DFT results

crystal, symmetry, system, measured, theory, result
Ti2IrPtSi4, Pm, -, -, DFT-PBE, unit cell dimension a 4.677 Å; unit-cell edge length b 3.850 Å; c 6.505 Å; β (conventional cell) 91.16 degrees
VW, Cmmm, -, -, DFT-PBEsol, unit cell dimension a 3.069 Å; unit-cell edge length b 4.398 Å; c 4.264 Å; crystallographic density Dx 13.55 g/cm³; ⟨dNN⟩ 2.627 Å; minimum distance between any two atoms 2.627 Å
CaIn2Si2, P4mm, -, -, DFT (r2SCAN), unit cell dimension a 4.387 Å; c 7.240 Å
MgS, P63mc, "In substituting for Mg (site 1 of 2), 1 in 16", -, DFT (r2SCAN), unit cell dimension a 4.034 Å; c 13.13 Å; mean dopant–neighbour distance over the 4 closest atoms 2.651 Å; change in cell volume per atom 1.940 %
ordered In0.5Ga0.5Se, P6_3mc, under -1.5% of biaxial strain in the (0001) plane, -, PBE+D3(BJ), unit cell dimension a 3.831 Å; c 16.52 Å
CuAlCr4S8, F-43m, -, "a = 9.903 Å (cubic breathing pyrochlore (A-site ordered spinel), 25 K, powder XRD)", DFT-PBE, unit cell dimension a 9.963 Å
AlPO4, P2_1, -, "AlPO4 (berlinite (α-quartz type), P3121): density = 2.618 g/cm³ (298 K, X-ray diffraction)", DFT-PBEsol, unit cell dimension a 5.028 Å; unit-cell edge length b 8.434 Å; c 5.114 Å; crystallographic density Dx 2.144 g/cm³; β (conventional cell) 119.4 degrees
Ga4ScAlAs6, Cm, -, -, DFT-PBE, unit cell dimension a 15.27 Å; unit-cell edge length b 4.100 Å; c 9.856 Å